crystal  space group  method  remark  result  lab value
MnP-type NiSi  Pnma, No. 62  HSE03  without LO-TO splitting  top zone-centre optical mode 421 cm^-1  NiSi (Pnma): highest zone-centre phonon 398 cm⁻¹ (film, Raman scattering at room temperature)
Al2Zr  P6/mmm, No. 191  vdW-DF-cx  -  DOS within ~0.4 eV of EF 0.477 states/eV per atom; highest Gamma-point phonon wavenumber of the calculated cell 415.3 cm^-1  -
Ba3SSe2  Immm, No. 71  PET-OMAD-S (machine-learned potential)  -  ΔEf -2.1 eV atom⁻¹  -
SnAg2BaO4  I222, No. 23  DFT (PBEsol)  -  Debye temperature ΘD from the average sound velocity 230.5 K  -